formula, symmetry, system, method, remark, result, lab value
CaBaO4, P21/c, -, r²SCAN+D4, -, volume 15.0 Å³ per atom, -
AlGaS3, "R32, No. 155", -, MACE-MPA-0 (machine-learned potential), -, lowest optical phonon at the zone centre (negative if imaginary) 75.61 cm⁻¹, -
Zr3Ag4Ge2, "P-62m, No. 189", ε_biax = -1% in the (0001) plane, PET-OMat-S (machine-learned potential), -, volume 18.7 Å³ per atom, -
Ba2SnTiO6, "P4/mmm, No. 123", ε_biax = -3% in the (110) plane, rigid-ion Morse (force field), -, "energy relative to the unstrained cell 20.71 meV/atom; mean in-plane stress, positive in tension -8.694 GPa", -
AlBNAs, P-6m2, -, LDA, doubtful, shear modulus (Hill average) 47.65 GPa; Young's modulus (Hill average) 118.5 GPa; elastic constant C11 413.7 GPa; elastic constant C12 142.8 GPa; elastic constant C13 2.94 GPa; elastic constant C33 27.96 GPa, -
CoNi3Al4, R3, on the lattice of CoNi3Si4, BLYP, -, density of states within about 0.2 eV of the Fermi level 0.611 states/eV per atom, -
wurtzite AlN, "P6_3mc, No. 186", ε_biax = +1.6% in the (10-10) plane, PET-MAD-S 1.6+D3(BJ) (machine-learned potential), -, volume 10.5 Å³ per atom, unstrained AlN (P63mc): volume = 10.43 Å³/atom (diffraction)
InGa2AlO6, "Cm, No. 8", -, PBEsol, -, mean electron effective mass 0.24 electron masses, -
CaO2, "I4/mmm, No. 139", -, PBEsol, -, density 3.349 g/cm³; mean distance to the nearest neighbour 1.805 Å; lattice constant a 3.255 Å; lattice constant c 6.744 Å; mean distance from the Ca site to its 10 nearest neighbours 2.461 Å, "density = 3.23 g/cm³, a = 3.54, c = 5.91 Å (C11)"
NiBrI, "R3m, No. 160", ε_biax = -2% in the (0001) plane, rev-vdW-DF2, -, net magnetic moment 0.00 μB per atom, -
Al4P2AsSb, "Pmm2, No. 25", under uniaxial strain of +1.5% in the [100] direction, PBE, -, volume 23.8 Å³ per atom, -
wurtzite GaAs, P63mc, +3% biaxial strain in the (0001) plane, PBEsol+D3, -, theoretical band gap 0.17 eV, "unstrained GaAs (sphalerite, F-43m): band gap = 1.43 eV (at Γ)"